{"formula": "Al4P2AsSb", "sg": "Pmm2", "xc": "GW (G0W0@PBE)", "remark": "doubtful: the step to a band edge, which was taken from another method's bands, may not hold here", "calculated band gap [eV]": 1.6}
{"formula": "Y2O3", "sg": "R-3c", "xc": "RPBE", "calculated band gap [eV]": 4.8, "experiment": "Y2O3 (Ia-3): band gap 5.6 eV (approximate value)"}
{"formula": "La2HgGeO6", "sg": "P4/mmm", "xc": "r2SCAN meta-GGA", "calculated band gap [eV]": 0.0}
{"formula": "MoGaAs", "sg": "I4mm", "case": "-0.8% biaxial strain in the (110) plane", "xc": "r2SCAN meta-GGA", "calculated band gap [eV]": 0.0}
{"formula": "Sc3AlO6", "sg": "R3", "case": "on the lattice of In3AlO6", "xc": "DFT-LDA", "calculated band gap [eV]": 3.9}
{"formula": "Cs2PtI6", "sg": "Fm-3m", "xc": "r2SCAN meta-GGA", "calculated band gap [eV]": 0.7, "experiment": "band gap 1.3 eV (powder, experimental gap)"}
{"formula": "Pd6Ge2Si", "sg": "P-62m", "case": "+3.6% biaxial strain in the (0001) plane", "xc": "DFT-LDA", "calculated band gap [eV]": 0.0}
{"formula": "HfZrSe2Te2", "sg": "Pm", "case": "uniaxially strained by -0.8% along [001]", "xc": "PBE+D3(BJ)", "calculated band gap [eV]": 0.0}
{"formula": "WTiO4", "sg": "I-4m2", "xc": "r2SCAN meta-GGA", "calculated band gap [eV]": 0.0}
{"formula": "InTe", "case": "sheet", "xc": "DFT (PBEsol)", "calculated band gap [eV]": 1.4}
{"formula": "La2PdNiGa4", "sg": "Amm2", "xc": "DFT (PBEsol)", "calculated band gap [eV]": 0.0}
{"formula": "tetragonal BaTiO3", "sg": "P4mm", "xc": "GW (G0W0@PBE)", "calculated band gap [eV]": 3.3, "experiment": "band gap 3.3 eV (n-type)"}
{"formula": "Sc3Ga5BAl3N12", "sg": "P31m", "case": "-2% biaxial strain in the (10-10) plane", "xc": "PBE0", "calculated band gap [eV]": 4.2}
{"formula": "TaTi3Si4", "sg": "Pmmm", "case": "uniaxially strained by -0.8% along [100]", "xc": "DFT-LDA", "calculated band gap [eV]": 0.0}
{"formula": "In2Ga2PAs2Sb", "sg": "Pmm2", "case": "uniaxially strained by +1.6% along [001]", "xc": "HSE06 hybrid DFT", "calculated band gap [eV]": 0.6}
{"formula": "Hf2ZrTiO8", "sg": "P-42m", "case": "uniaxially strained by -3% along [110]", "xc": "HSE06 hybrid DFT", "calculated band gap [eV]": 5.0}